{"compound": "Cs1 H1 Mg2 O12 Rh1 Sb3", "space_group": "P-1, No. 2", "method": "r²SCAN", "modulus of rigidity (G) [GPa]": 39, "modulus of elasticity [GPa]": 105}
{"compound": "CuPtS2 (copper platinum sulfide)", "space_group": "Pmmm, No. 47", "method": "r²SCAN", "atomic volume [Å^3/atom]": 18.4}
{"compound": "Ta4Ni25", "space_group": "I-43m", "system": "(211) surface, no spin", "method": "RPBE", "surface energy γ [J/m^2]": 2.04}
{"compound": "SrSeO3 (strontium selenite)", "space_group": "Pnma, No. 62", "method": "HSE06", "calculated band gap [eV]": 5.58}
{"compound": "LiMo2O6 (lithium molybdenum oxide)", "space_group": "P4_2/mnm, No. 136", "method": "r²SCAN", "remark": "the magnetic order is undecided", "largest site-resolved magnetic moment [μ_B]": 0.13, "net magnetization [T]": 0.05, "magnitude of the spin polarisation P at the Fermi energy [%]": 29, "energy of the lowest non-ferromagnetic order relative to the ferromagnetic state [meV per magnetic atom]": 3}
{"compound": "Y2ThO4ClF", "space_group": "P-3m1", "system": "(01-13) surface", "method": "r²SCAN", "surface energy γ [J/m^2]": 0.67}
{"compound": "Au1 Cu1 Pd5 Ru1 Sc8", "space_group": "P4/nmm, No. 129", "method": "r²SCAN", "calculated band gap [eV]": 0.00}
{"compound": "Ni10Ir5OsTe32 (nickel iridium osmium telluride)", "space_group": "C2/m, No. 12", "method": "r²SCAN", "density [g/cm³]": 8.32, "decomposition energy (negative if stable) [meV/atom]": 17, "cohesive energy [eV/atom]": 3.64, "density of states at the Fermi level [per eV per atom]": 0.37}
{"compound": "Mo6Os7Ir2N3 (molybdenum osmium iridium nitride)", "space_group": "Pmm2, No. 25", "method": "r²SCAN", "enthalpy of formation [eV/atom]": -0.26}
{"compound": "As3 K1 Mg3 O12 Pd1", "space_group": "C2/c, No. 15", "system": "N on the O site", "method": "r²SCAN", "room-temperature spectral width of the acceptor emission [eV]": 0.61}
{"compound": "Cs1 Cu1 La2 Se3 Te1", "space_group": "Cmcm, No. 63", "system": "neutral vacancy on the Te sublattice, Te-rich", "method": "r²SCAN+rVV10", "defect formation enthalpy ΔHf [eV]": 4.37}
{"compound": "Zn9O8F2", "space_group": "P-4m2", "method": "r²SCAN", "calculated band gap [eV]": 1.36}
{"compound": "B1 La1 N2", "space_group": "R-3c, No. 167", "system": "(0001) facet", "method": "r²SCAN+rVV10", "surface energy γ [J/m^2]": 1.45}
{"compound": "Ba2NiPtO6 (barium nickel platinum oxide)", "space_group": "P2_1/m, No. 11", "method": "r²SCAN", "modulus of rigidity (G) [GPa]": 36, "modulus of elasticity [GPa]": 95}
{"compound": "CdGe52Te", "space_group": "F-43m", "method": "r²SCANh", "total magnetic moment per atom [μ_B/atom]": 0.00}
{"compound": "InS (indium monosulfide)", "space_group": "C2/c, No. 15", "system": "no spin", "method": "r²SCAN+rVV10", "atomic volume [Å^3/atom]": 26.4, "experiment": "InS (Pnnm): volume 23.29 Å³/atom (diffraction)"}
{"compound": "RuIr3Ga4", "space_group": "Im-3m", "system": "neutral Ir vacancy", "method": "r²SCAN", "total magnetic moment difference (cell with one vacancy minus perfect cell) [μ_B]": 0.00}
{"compound": "Ba2Bi2O5 (barium bismuth oxide)", "space_group": "Pbam, No. 55", "method": "HSEsol", "enthalpy of formation [eV/atom]": -1.95}
{"compound": "Mg-Co-Ga compound MgCoGa2", "space_group": "P2_1/c, No. 14", "method": "r²SCAN", "modulus of rigidity (G) [GPa]": 63, "modulus of elasticity [GPa]": 156}
{"compound": "YNi4Ge (yttrium nickel germanide)", "space_group": "P-6m2, No. 187", "system": "(11-21) facet", "method": "r²SCAN", "r2SCAN molecular adsorption energy of NH3 [eV]": -1.19}
{"compound": "BiO(HCO3)", "space_group": "P2_1/c, No. 14", "method": "r²SCAN+rVV10", "total magnetic moment per atom [μ_B/atom]": 0.00}
{"compound": "Ba32 N32 Si1 Ti7", "space_group": "P1, No. 1", "system": "(010) facet", "method": "r²SCAN", "remark": "may be polar", "surface energy γ [J/m^2]": 0.64}
{"compound": "KIn3Ga2O8", "space_group": "R-3m", "method": "r²SCAN", "atomic volume [Å^3/atom]": 12.3}
{"compound": "Nb3OsN", "space_group": "Im-3", "method": "r²SCAN", "total magnetic moment per atom [μ_B/atom]": 0.00}
{"compound": "CaFe3Ti4O12 (calcium iron titanium oxide)", "space_group": "Im-3, No. 204", "method": "HSE06", "calculated band gap [eV]": 2.17}
{"compound": "Nb3OsC (niobium osmium carbide)", "space_group": "Im-3, No. 204", "method": "a learned potential, on a structure that the potential relaxed and DFT didn't", "mean atomic volume of the structure optimised with a machine-learned potential and not with DFT [Å^3/atom]": 15.04, "MLFF formation energy E_form of the MLFF-optimised structure without DFT re-optimisation [eV/atom]": -0.284, "MLIP energy above competing phases (MLIP-relaxed structure, no DFT relaxation) [meV/atom]": 197}
{"compound": "F8 Ge2 Hf1", "space_group": "C2/m, No. 12", "system": "(201) facet", "method": "r²SCAN+rVV10", "surface energy γ [J/m^2]": 0.16}
{"compound": "K-Zr-Bi compound KZrBi", "space_group": "I4/mmm, No. 139", "method": "r²SCAN+rVV10", "atomic volume [Å^3/atom]": 32.0}
{"compound": "Rb-K-Pt compound RbK2Pt8", "space_group": "P6_3/mmc, No. 194", "system": "(0001) facet", "method": "r²SCAN", "work function Φ [eV]": 2.61}
{"compound": "CaPbO3", "space_group": "Pnma", "method": "HSE06", "atomic volume [Å^3/atom]": 13.5}
{"compound": "Sr4Nb5O15 (strontium niobium oxide)", "space_group": "C2/m, No. 12", "system": "(40-1) facet", "method": "r²SCAN", "surface energy γ [J/m^2]": 1.19}
{"compound": "cubic spinel Li2ZnTi3O8", "method": "PBEsol", "enthalpy of formation [eV/atom]": -2.69}